{"compound": "beta-YPS", "space_group": "C2/m, #12", "method": "HSE06", "calculated maximum gap around the Fermi energy [eV]": 6.606, "calculated HOMO-LUMO gap [eV]": 6.606}
{"compound": "MgV2O6", "space_group": "C2/m", "system": "(010) surface, 6.9 Å film", "method": "LAK", "calculated bandgap [eV]": 3.22}
{"compound": "cuprostibite (dicopper antimonide)", "system": "(100)-oriented surface, 7.9 Å film", "method": "PBEsol", "electron work function [eV]": 4.76}
{"compound": "In2Ga2S3Se", "space_group": "Pm, #6", "system": "Pb(In) defect (next to 1 Ga, 2 S and 1 Se), 1 in 8", "method": "PBE", "substitutional energy [eV]": 1.15}
{"compound": "dimagnesium silicide (Mg2Si)", "space_group": "Fm-3m, #225", "system": "(110)-oriented surface, 11.2 Å film", "method": "PBE+D3(BJ)", "remark": "doubtful: it includes the strain energy of another functional's geometry", "surface energy per unit area [J/m2]": 1.09}
{"compound": "metallic silver (Ag)", "space_group": "Fm-3m, #225", "method": "PBE+D3(BJ)", "mean atomic volume [Å³/atom]": 16.9, "experiment": "volume = 16.87 Å³/atom (diffraction)"}
{"compound": "ordered Hf0.5Ti0.5Ge(010) surface", "space_group": "Amm2, #38", "system": "7.6 Å film", "method": "LDA", "near-Fermi-level density of states (DOS, window half-width ≈ 0.2 eV) [states/eV per atom]": 0.786}
{"compound": "Ni2GeSi", "space_group": "Pmc21", "method": "RPBE", "remark": "doubtful: it includes the strain energy of another functional's geometry", "formation enthalpy [eV per atom]": -0.31}
{"compound": "In2Ga2As3Sb", "space_group": "Pm, #6", "system": "Cd(In) defect (next to 3 As and 1 Sb), 1 in 8", "method": "PBE+D4", "remark": "doubtful", "substitutional energy [eV]": 0.41}
{"compound": "alpha-elemental tantalum", "system": "Au(Ta) defect, 1 in 32", "method": "r2SCAN", "remark": "doubtful: it includes the strain energy of another functional's geometry", "substitutional energy [eV]": -0.37}
{"compound": "Co2Ni2Cu3Pd", "space_group": "Pmm2, #25", "method": "SevenNet-l3i5 (machine-learned potential)", "mean atomic volume [Å³/atom]": 11.8}
{"compound": "ordered InP0.5Sb0.5", "system": "(11-20) thin film, about 9 Å thick ({110} on the underlying cubic axes), with Bi for the outermost Sb", "method": "HSE06", "calculated bandgap [eV]": 1.47}
{"compound": "RbC2N3", "space_group": "Pbcm", "system": "(010) surface, 9.8 Å film", "method": "PBEsol", "ionization potential (IP) [eV]": 6.21}
{"compound": "PdPtS2", "space_group": "Pmm2, #25", "system": "Bi(Pt) defect (site 2 of 2), 1 in 8", "method": "PBE", "remark": "doubtful: it includes the strain energy of another functional's geometry", "substitutional energy [eV]": 0.50}
{"compound": "ReSTe", "space_group": "F-43m", "system": "(001) surface, 15.2 Å film", "method": "PBE", "surface energy per unit area [J/m2]": 0.49}
{"compound": "Al2O3", "space_group": "R-3", "system": "(11-20) surface, 7.2 Å film", "method": "HSE06@PBE", "calculated bandgap [eV]": 5.25, "experiment": "bulk Al2O3 (sapphire, R-3c): band gap = 9.25 eV"}